Calculated properties

We ran vdW-DF on the (010) surface of AlBN2 (Pmc21) (20.1 Å film) and found that its electron affinity (EA) is 3.1 eV.
We ran r2SCAN on an atomically thin sheet of ordered GeS0.5Se1.5 (remark: doubtful) and found that its electron affinity (EA) is 5.7 eV.
We ran r2SCAN+rVV10 on Mg2SiGeO6 (R3) and found that its volume per atom is 9 Å^3/atom.
When the Ge_{i} (q = 0) defect in SnGe2O6 (C2) (36-atom supercell, referenced to the pure elements) is calculated with PBE+D3 (remark: doubtful: it includes the strain energy of another functional's geometry), the defect formation energy is 1.1 eV.
When the (110) surface plane of In3PAs2 (C222_1) (film thickness 5.7 Å) is calculated with HSEsol, the calculated band gap Eg is 1.7 eV. Experiment gives bulk In3PAs2 (alloy, F-43m) a band gap of 0.7 eV (0 K, transmission edge and photoluminescence).
When an atomically thin sheet of ReSTe (R3m) (1L) is calculated with LDA (VWN), the calculated band gap Eg is 0.0 eV.
When the V_{Zr} (q = 0) defect in cubic perovskite ZrBaO3 (simulation box of 40 atoms) is calculated with r2SCAN+rVV10 (remark: doubtful: the moment doesn't fit the electron count, so bands are partly filled on this k-mesh), the net spin magnetic moment per cell is 3.328 μB and the largest single-site spin moment (m_max) is 0.442 μB.
When the F_{O} defect (next to 4 Mg and 2 Zn) in ordered Mg0.8Zn0.2O (C2/m) (F doping level: 20%) is calculated with PBE+D3, the calculated maximum gap around the Fermi energy is 1.862 eV and the calculated HOMO-LUMO energy gap ΔEHL is 0.000 eV.
We ran r2SCAN on the (11-20) surface of HfVN2 (P-6m2) (8.9 Å film) and found that its calculated band gap Eg is 0.0 eV.
We ran PET-MAD-S 1.6 (machine-learned potential) on ordered NbMo0.5W1.5 (P3m1) and found that its volume per atom is 17 Å^3/atom.
We ran LDA on the (100) surface of TaNi3 (Pmmn) (6.4 Å film) (remark: doubtful: it includes the strain energy of another functional's geometry) and found that its surface energy γ is 2.9 J m⁻².
We ran PBE+D3(BJ) on the Mo_{i} (q = 0) defect in ordered W0.5Mo0.5S2 (P-6m2) (24-atom supercell, referenced to the pure elements) and found that its defect formation energy is 2.3 eV.
When an atomically thin sheet of WSSe (R3m) (2-layer stack) is calculated with HSE06 (remark: doubtful), the valence band maximum below the vacuum level is 6.0 eV.
When the As_{i} (q = 0) defect in Al2AsBi (P3m1) (36-atom supercell, referenced to the pure elements) is calculated with PBE+D3(BJ) (remark: doubtful: it includes the strain energy of another functional's geometry), the defect formation energy is 1.2 eV.
We ran HSE06 on the (11-20) surface plane of ordered ZnS0.5Te0.5 (P3m1) (film thickness 4.0 Å) and found that its calculated Eg^dir is 3.906 eV.
We ran PBEsol on the (100) surface plane of SnCuAg2 (P2_1/m) (film thickness 9.8 Å) and found that its density of electronic states g(E) within roughly 0.2 eV on either side of the Fermi level is 0.273 states/eV per atom.